Computed values

Calculations on K2Fe4O7 (P-31m, trigonal) with r2SCAN+U yield a volume per atom of 12 Å3/atom.
With r²SCAN, we obtain for La3Au8Al3 (C2/m, monoclinic) a volume per atom of 21 Å3/atom.
Calculations on Ba4LaO5 (I4, tetragonal) with r2SCAN+rVV10 yield a volume per atom of 20 Å3/atom.
Calculations on Zn2SnGeN4 (Pc) with r²SCAN yield a volume per atom of 12 Å3/atom.
Calculations on LiTaF6 (R-3, rhombohedral) with r2SCAN+D4 yield a volume per atom of 13 Å3/atom.
With HSE06, we obtain for P4ON6 (Pnnm, orthorhombic) a volume per atom of 13 Å3/atom.
Calculations on KNa2Sb (Fm-3m, cubic) with r²SCAN yield a volume per atom of 29 Å3/atom.
With r²SCAN, we obtain for Ti2Ge3 (Cmce, orthorhombic) a volume per atom of 17 Å3/atom.
With HSEsol, we obtain for MgHg4Te5 (I-4m2, tetragonal) a volume per atom of 34 Å3/atom.
With r²SCAN, we obtain for Mn3GeC (Pm-3m, cubic) a volume per atom of 13 Å3/atom. Experimentally, Mn3GeC (I4/mcm) has a volume of 11.68 Å³/atom (diffraction).
Calculations on Sr3P2O2S6 (P-3m1, trigonal) with HSE06 yield a volume per atom of 23 Å3/atom.
With r2SCAN+U, we obtain for BaMnO2I (Cmcm, orthorhombic) a volume per atom of 24 Å3/atom.
With r2SCAN+rVV10, we obtain for Ag3In(PO4)2 (C2/m, monoclinic) a volume per atom of 12 Å3/atom.
Calculations on CoGa2O4 (Fd-3m, cubic) with r²SCAN yield a volume per atom of 10 Å3/atom.
Calculations on Fe8Co (R-3, rhombohedral) with r²SCAN yield a volume per atom of 12 Å3/atom.
Calculations on La4Te3 (I-43d, cubic) with r²SCAN yield a volume per atom of 32 Å3/atom.
Calculations on Na2ZnGeO4 (Pc) with r2SCANh yield a volume per atom of 13 Å3/atom. As measured, Na2ZnGeO4 (Pc) has a volume of 13.26 Å³/atom (diffraction).
Calculations on SmZnAsO (P4/nmm, tetragonal) with r²SCAN yield a volume per atom of 18 Å3/atom.
With r²SCAN, we obtain for SiC4N4H10 (C2/c) a volume per atom of 8 Å3/atom.
With r²SCAN, we obtain for TiFe2B4 (Immm, orthorhombic) a volume per atom of 8 Å3/atom.
Calculations on Sr3Al2Si2 (Immm, orthorhombic) with PBEsol yield a volume per atom of 27 Å3/atom. Experimentally, Sr3Al2Si2 (Immm) has a volume of 26.64 Å³/atom (diffraction).
Calculations on chalcopyrite CuAlS2 (I-42d) with HSE06 yield a volume per atom of 19 Å3/atom. As measured, CuAlS2 (I-42d) has a volume of 18.57 Å³/atom (diffraction).
Calculations on Ti2VO4 (C2/c) with r2SCANh yield a volume per atom of 11 Å3/atom.
Calculations on chalcopyrite ZnGeSb2 (I-42d) with r2SCAN+rVV10 yield a volume per atom of 28 Å3/atom.